DFT results

r2SCAN predicts that the (1-10) surface of Lu3As5O12 (P1) (another cut) (remark: perhaps lowered by a distortion) has a surface energy of 0.98 J/m2.
r2SCAN predicts that Li8Ag24Po5 (P-3, No. 147) has an energy of formation of -0.30 eV/atom.
r2SCAN gives Nd7ThRu8O24 (Pm, No. 6) (remark: 4f moments left out; the magnetic order is undecided) a largest atomic moment of 0.56 μB, a magnetisation of 0.17 T, a size of the spin polarisation at Fermi level of 100 % and a lead of parallel spins over the best other order of 2 meV per magnetic atom.
G0W0 with spin-orbit coupling gives MgHfI3Cl3 (R3) a theoretical band gap of 3.84 eV.
r²SCAN+rVV10 predicts that Pt3Rh6Se16 (P3m1, No. 156) has a shear modulus of 36 GPa and a Young's modulus of 92 GPa.
r²SCAN+rVV10 gives a (111) slab of rubidium pertechnetate (Pbcn, No. 60) a surface energy of 0.22 J/m2.
r2SCAN predicts that barium digermanide (P4_332, No. 212) has a net moment of 0.00 μB/atom.
r2SCAN gives a (10-17) slab of Tl3TeO3F3 (R3m, No. 160) a surface energy of 0.15 J/m2.
r2SCAN predicts that a (111) slab of Co2WAl (Fm-3m, No. 225) has a surface energy of 2.69 J/m2.
r2SCAN gives V2W4B2C5 (P-6m2) a density of 12.29 g/cm³, an energy above competing phases of 61 meV/atom, a cohesive energy of 7.38 eV/atom and a states at Fermi level of 0.33 per eV per atom.
r2SCAN predicts that the (0001) surface of Ba3NiO4 (R-3c) has an adsorption energy of whole H2 in r2SCAN of -0.10 eV.
r²SCAN+rVV10 gives NaTa2Sb (P4/nmm, No. 129) a density of 9.24 g/cm³, an energy above competing phases of 117 meV/atom, a cohesive energy of 5.35 eV/atom and a states at Fermi level of 0.48 per eV per atom.
r2SCAN gives a V_N× center in Zr13Nb3N16 (P-6m2, No. 187) (at the N-rich extreme) a defect formation energy of 2.34 eV.
r2SCAN predicts that KNaSrTaO4F (P2_1/c, No. 14) has a volume of 17.2 Å³/atom.
HSE06 predicts that CdAl2SiN4 (Pmn2_1, No. 31) has a theoretical band gap of 3.76 eV.
r2SCAN predicts that Sc30Si19 (P-31m, No. 162) has an energy of formation of -0.79 eV/atom.
r2SCAN gives Co15IrPt56 (Cm, No. 8) a density of 18.95 g/cm³, an energy above competing phases of 21 meV/atom, a cohesive energy of 5.60 eV/atom and a states at Fermi level of 0.90 per eV per atom.
HSE06 predicts that Cs3KAu2Br2 (P4/mmm, No. 123) has a theoretical least direct gap of 1.55 eV and a theoretical band gap with spin-orbit coupling of 0.51 eV.
Measurements on WS2 (R3m) find an electron affinity of 3.62 eV (film, 1 layer, inverse photoemission with UPS) and an ionisation energy of 5.74 eV (film, 1 layer). r²SCAN+rVV10 predicts that a (0001) slab of tungsten disulfide (P6_3/mmc, No. 194) has a semilocal electron affinity of 4.20 eV and a semilocal ionisation energy of 5.07 eV.
an optimally tuned hybrid (PBE-based) predicts that terbium pyrogermanate (C2/m, No. 12) (remark: 4f levels left out) has a theoretical excess of the least direct gap over the band gap, by the optimally tuned hybrid of 0.00 eV, a tuned share of exact exchange at short range of 31.5 % and a spread of the Wannier function that it's tuned on of 0.87 Å².
RPBE gives a (0001) slab of Mg2VB4 (R-3m, No. 166) (slab: large) an adsorption energy of Cl by RPBE of -1.61 eV, an adsorption energy of OH by RPBE of -1.64 eV and an adsorption energy of Cl less that of OH by RPBE of 0.03 eV.
the study of doping limits (r²SCAN+rVV10, against HSE06's band edges) gives Sr3SnI2 (C2/m, No. 12) a p-type doping limit above the valence-band top of -0.18 eV and a n-type doping limit below the conduction-band bottom of -0.45 eV.
r2SCAN gives a (110) slab of rhodium phosphate (Imma, No. 74) an ionization energy of 5.94 eV.
r2SCAN gives a (110) slab of CoGaSn (F-43m, No. 216) (without spin polarization) a surface energy of 1.18 J/m2.